DFT results

Task: estimate the r²SCAN+U result for cubic Cs<sub>8</sub>Cu<sub>6</sub>MnF<sub>30</sub> (Fm-3m).
Answer: calculated minimum vertical gap between the valence and conduction bands 1.73 eV

Q: What does HSE06 hybrid DFT give for monoclinic B<sub>14</sub>Se<sub>5</sub> (P2<sub>1</sub>/m)?
A: The calculated minimum vertical gap between the valence and conduction bands is 3.01 eV and the calculated SOC-corrected band gap is 2.97 eV.

Q: What does HSE06 hybrid DFT give for CuCrS2 (R3m)?
A: The calculated minimum vertical gap between the valence and conduction bands is 2.21 eV.
In experiments on CuCrS2 (R3m), the smallest direct gap is 1.21 eV (nanostructure, UV-vis-NIR absorption).

Q: What does r²SCAN+rVV10 give for rhombohedral Cr<sub>3</sub>BS<sub>6</sub> (R-3)?
A: The calculated minimum vertical gap between the valence and conduction bands is 1.38 eV.

Q: What does HSEsol give for Cs2Ag(BF4)F2 (P4/nbm)?
A: The calculated minimum vertical gap between the valence and conduction bands is 3.13 eV, the mass per unit volume is 4.41 g/cm3 and the decomposition energy (negative if stable) is 24 meV/atom.

Task: estimate the HSE06 hybrid DFT result for rhombohedral MgAl<sub>2</sub>Se<sub>4</sub> (R-3m).
Answer: calculated minimum vertical gap between the valence and conduction bands 2.09 eV

Task: estimate the r²SCANh result for PdTiO4 (Cmmm).
Answer: calculated minimum vertical gap between the valence and conduction bands 0.92 eV, mass per unit volume 5.82 g/cm3 and decomposition energy (negative if stable) 34 meV/atom

Task: estimate the HSE06 hybrid DFT result for α-LiErO<sub>2</sub> (remark: 4f levels left out).
Answer: calculated minimum vertical gap between the valence and conduction bands 5.89 eV